Simulation summary

Task: estimate the HSE06 result for ordered W0.5Mo0.5Si (P4mm).
Answer: calculated band gap Eg 0.00 eV

Task: estimate the r²SCAN result for the (010) Pb5SSe2Te2 surface (C2/m) (4.4 Å thick film).
Answer: conduction band minimum below the vacuum level 3.22 eV

Task: estimate the r²SCAN result for a (001) film of InSe (about 9 Å thick, with Al for the outermost In).
Answer: density of states within about 0.2 eV of the Fermi energy 0.453 states/eV per atom

Q: What does r²SCAN+rVV10 give for KGeO6I (P312)?
A: The me* is 0.62 mₑ.

Task: estimate the BEEF-vdW result for the (11-20) TiCo2P2 surface (P-3m1) (5.4 Å thick film).
Answer: density of states within about 0.2 eV of the Fermi energy 1.082 states/eV per atom

Q: What does HSE12 give for a neutral Al vacancy (V_Al) in YAu6Al (C2/m) (simulation box of 32 atoms)?
A: The density of states within about 0.4 eV of the Fermi energy is 0.264 states/eV per atom.

Q: What does HSEsol give for the (11-20) Mg2Zn3S3Te2 surface (R3m) (4.1 Å thick film)?
A: The conduction band minimum below the vacuum level is 2.74 eV.

Task: estimate the r²SCAN result for Au replacing Cu (Au_Cu) in MgCuO2 (Cmme) (1 of 8 replaced).
Answer: density of states within about 0.4 eV of the Fermi energy 0.249 states/eV per atom

Q: What does r²SCAN give for arsenic (As) (C2/m)?
A: The V/N is 19.8 Å3/atom.
Measurements on As (R-3m) find a volume of 21.52 Å³/atom (299 K, diffraction).

Q: What does HSE06 give for CaLa2O2 (I4/mmm) (remark: doubtful: it includes the strain energy of another functional's geometry)?
A: The ΔEf is -2.34 eV/atom.

Task: estimate the PBEsol result for the (010) facet of zirconium oxide (ZrO2) (C2/m) (11.8 Å thick film).
Answer: conduction band minimum below the vacuum level 2.75 eV
When ZrO2 (phase not stated) is measured, the electron affinity is 2.5 eV.

Task: estimate the r²SCAN result for EuHg (Pm-3m).
Answer: net magnetization 3.53 μB/atom

Task: estimate the rev-vdW-DF2 result for the (010) RbHg2InTe4 surface (I222) (8.8 Å thick film).
Answer: ionization potential (IP) 5.47 eV

Task: estimate the r²SCAN+D3(BJ) result for a 2D slab of ZrNiBi (Cmcm) (layer count 2).
Answer: average nearest-neighbor distance ⟨dNN⟩ 2.609 Å, thickness between the outermost atoms 16.67 Å and average spacing between adjacent layers 9.872 Å

Q: What does r²SCAN give for PtAu4Ag (Cmmm)?
A: The density of states within about 0.4 eV of the Fermi energy is 0.279 states/eV per atom.

Task: estimate the MACE-MPA-0 (machine-learned potential) result for the (100) SrTcO3 surface (C2/m) (6.1 Å thick film).
Answer: specific surface energy 0.59 J/m²

Q: What does PBEsol give for KScRu2O6 (Imm2) (remark: doubtful)?
A: The ΔEf is -1.66 eV/atom.

Q: What does MACE-MPA-0 (machine-learned potential) give for TlIn2N3O6 (C2) (remark: doubtful: it relaxed to a cell whose proportions differ from the given one's by over 8%)?
A: The ΔEf is -0.52 eV/atom.

Q: What does HSE06 give for neutral Ni on the Pt site (Ni_Pt) in PtPdNi2Si2 (P4mm) (24-atom supercell, elemental reference states) (remark: doubtful: it includes the strain energy of another functional's geometry)?
A: The defect formation energy is 1.00 eV.

Q: What does PBEsol give for a neutral Te interstitial in Hg4ZnSeTe4 (I-4) (30-atom cell, from the pure elements)?
A: The defect formation energy is 1.58 eV.

Task: estimate the r²SCAN result for neutral Si on the Mn site (Si_Mn) in MnAlSi (Pnma) (simulation box of 24 atoms) (remark: doubtful: the moment doesn't fit the electron count, so bands are partly filled on this k-mesh).
Answer: net spin magnetic moment per cell 2.577 Bohr magnetons and maximum spin magnetic moment on a single atom 1.253 Bohr magnetons

Task: estimate the PET-MAD-S 1.6 (machine-learned potential) result for Au4CuGa (Cmmm).
Answer: ΔEf -0.08 eV/atom

Q: What does HSE06+D3(BJ) give for a 2D slab of Sn4GeS4Se6 (Cm) (1-layer-thick film)?
A: The calculated band gap Eg is 1.36 eV.

Q: What does HSE06 give for neutral interstitial H (H_i) in NbWIrO9 (P3) (simulation box of 36 atoms)?
A: The density of states within about 0.4 eV of the Fermi energy is 0.246 states/eV per atom.

Q: What does r²SCAN-L give for Si replacing Ge (Si_Ge) in FrAlGe (P4/nmm) (1 of 8 replaced) (remark: doubtful)?
A: The density of states within about 0.4 eV of the Fermi energy is 0.160 states/eV per atom.

Task: estimate the HISS result for Bi replacing Sn (Bi_Sn) in a sheet of Sn2GeS2Se4 (7.14% Bi doping).
Answer: ionization potential (IP) 6.67 eV

Task: estimate the MACE-MPA-0 (machine-learned potential) result for In replacing Pd (In_Pd) (13-fold site) in Pd6CuSn2 (P42/mnm) (1 of 24 replaced).
Answer: energy of substitution 0.73 eV

Q: What does SevenNet-0+D3(BJ) (machine-learned potential) give for a 2D slab of C2N2H5Cl (Cmc21) (1-layer-thick film) (remark: doubtful: it relaxed to a cell whose proportions differ from the given one's by over 8%)?
A: The cleaving energy is 0.18 J/m².

Task: estimate the PBEsol result for the (10-10) surface of FePt2 (P-62m) (19.1 Å film).
Answer: work function Φ 5.20 eV

Task: estimate the PBEsol result for CaAuZn2Ga (Fmm2).
Answer: density of states within about 0.4 eV of the Fermi energy 0.444 states/eV per atom, GH 17.69 GPa, Hill Young's modulus EH 49.11 GPa, Voigt-Reuss-Hill Poisson ratio ν_VRH 0.388, longitudinal wave speed cL in a polycrystal 3.565 km s⁻¹ and aggregate shear-wave velocity VS 1.523 km s⁻¹

Task: estimate the rVV10 result for Cl replacing S (Cl_S) (site 3 of 7) in TaW3S7Te (P1) (1 of 14 replaced).
Answer: energy of substitution -0.17 eV

Task: estimate the PBEsol result for Ca3Au9Sn2 (C2/m) (remark: doubtful: it relaxed to a cell whose proportions differ from the given one's by over 8%).
Answer: ΔEf -0.50 eV/atom